DFT results

Zn2SnSiP4 in I-4, neutral Zn vacancy, Zn-rich by DFT-r2SCAN → formation energy E_f 3.5 eV
Ca₁₆PbSi₇O₃₂ in #6 by PBE0 → D_calc 3.28 g/cm^3, ΔE vs. competing phases 19 meV atom⁻¹
PbHfO₄ in #13 by DD-r2SCANH with spin-orbit coupling → calculated Eg 3.7 eV
Sr2PdO3 in Immm by DFT-r2SCAN → volume 15 Å^3/atom [experiment: volume 15.10 Å³/atom (diffraction)]
Bi₂Sc₃Hf₄N₆ in #164 by DFT-r2SCAN → net magnetization 0.0 μB/atom
SrCaCo₂Si₂ in #51 by DFT-r2SCAN → shear modulus G 34 GPa, Young's modulus (Y) 79 GPa
Ba₂Nb₂O₅N in #139 by DFT-r2SCAN → surface energy of the most stable facet and termination 0.59 J/m²
RuPt₂Au₂ in #166 by DFT-r2SCAN → bulk modulus B 212 GPa
wurtzite NiO by DFT-HSE06 → calculated direct band gap 2.68 eV [experiment: NiO (R-3m): band gap 3.5 eV (4 K, optical reflectivity)]
Sr₂ScTaSi₂O₁₀ in #2 by DFT-HSE06 (remark: without LO-TO splitting) → highest-frequency Γ mode without LO–TO splitting 985 cm⁻¹
Ag8Ir8O27 in P-4m2 by DFT-r2SCAN (remark: the magnetic order is undecided) → largest atomic magnetic moment 0.09 μ_B, net magnetization 0.04 T, magnitude of the spin polarization at the Fermi level 19 %, E(lowest non-FM order) − E(FM) 1 meV per magnetic atom
LaB2 in P6/mmm by DFT-r2SCAN → formation energy -0.3 eV atom⁻¹